Computed values

* Hf₂TiVO₈ (space group Imm2): GGA-PBEsol volume 11.3 Å³ per atom
* Pt₂Ni₃Al₅ (space group P4/mmm): GGA-PBEsol volume 12.8 Å³ per atom
* BaIrNiZn (space group R3m): GGA-PBEsol volume 21.2 Å³ per atom
* SrH₄N₂ (space group I4₁/amd): GGA-PBEsol volume 11.5 Å³ per atom [experiment: volume = 11.58 Å³/atom (diffraction)]